PET-OMAD-S (machine-learned potential) predicts that Cd2 Hg1 S2 Te1 (Imm2) has an atomic volume of 27.8 Å3/atom.

r2SCAN+D4 predicts that Cl6 Cs1 Fr2 I3 (C2/m) has an energy relative to the composition-weighted average of FrICl2 and CsICl2 in their R-3m forms of 0.398 meV/atom.

HSE06 gives Ni1 Ta2 V1 (P4/mmm) a Debye characteristic temperature from elastic data of 293.4 K.

r2SCAN gives digallium pentatelluride (I4/m) (under uniaxial strain of -2.4% in the [001] direction) a mean lateral strain ε_lat of 0.686 %.

HSE06+BSE predicts that Ge1 O8 Si1 Sr4 (F222) has a 589 nm refractive index with excitonic contributions included of 1.804.

Experimentally, OsO4 (C2) at ambient pressure has a volume of 16.43 Å³/atom (diffraction). HSE06+D3 predicts that osmium tetroxide (I-42m) (at 2 gigapascals) has an atomic volume of 15.1 Å3/atom.

In the lab, unstrained CaSiO3 (P-1) shows a volume of 12.56 Å³/atom (diffraction). MACE-MPA-0+D3(BJ) (machine-learned potential) predicts that davemaoite (calcium metasilicate) (Pm-3m) (under uniaxial strain of +2% in the [001] direction) has an atomic volume of 9.2 Å3/atom.

vdW-DF3-opt1 gives As1 Be1 Cs1 (P63/mmc) a reciprocal of the direction-averaged inverse hole effective mass of 0.333 m₀, a Hill-averaged shear modulus G_H of 29.94 GPa, a polycrystalline Young's modulus (Hill) of 72.02 GPa, a relative energy E_rel (reference: C2/m structure) of 82.88 meV/atom and a Poisson's ratio (Hill) of 0.203.